| Compound | Space group | Case | Theory | Result | experiment |
|---|---|---|---|---|---|
| LaRhGe | P4/nmm | - | HSE06 hybrid DFT | bulk elastic modulus 60 GPa | - |
| Ta5Rh | P4/mmm | +2% biaxial strain in the (001) plane | HSE12 | average volume per atom 17.5 A^3/atom | - |
| AgInGa4S4Se4 | P-42m | +2.25% shear strain between [110] and [001] | SCAN0 | computed electronic band gap 2.15 eV | - |
| CoPt7 | I4/mmm | - | EAM (force field) | elastic stiffness constant C44 91.56 GPa; Poisson's ratio (Voigt–Reuss–Hill average) 0.382; polycrystalline longitudinal sound velocity 4.333 km/s; S-wave velocity of the polycrystalline material 1.891 km/s; Debye temperature (elastic) 260.7 K | - |
| In₇PAs₆ | R3m, rhombohedral | uniaxial [11-20] strain of -2% | HISS | computed electronic band gap 0.86 eV | - |
| ScPtZn | Cmcm, orthorhombic | - | r2SCAN meta-GGA | DOS within ~0.2 eV of EF 0.459 states/eV per atom; isotropically averaged Drude plasma energy 4.955 eV; ⟨ρλ⟩ (orientational average) 13.37 10⁻¹⁶ Ω m² | - |
| SrCuO₂ | Cmcm, orthorhombic | - | r2SCAN meta-GGA | cell parameter a 3.597 Å; unit cell dimension b 16.12 Å; c 3.931 Å; mass density 5.336 g/cm3; mean nearest-neighbour (NN) spacing 2.035 Å; minimum first-shell coordination distance d_min of Sr 2.481 Å | a = 3.574, b = 16.332, c = 3.911 Å (orthorhombic, zigzag Cu-O chains, powder X-ray diffraction, on the paper's own axes), density = 5.32 g/cm³ (single crystal, X-ray density) |
| AuZn₂Al₆ | P-62m, hexagonal | - | HSE06 hybrid DFT | computed electronic band gap 0.00 eV | - |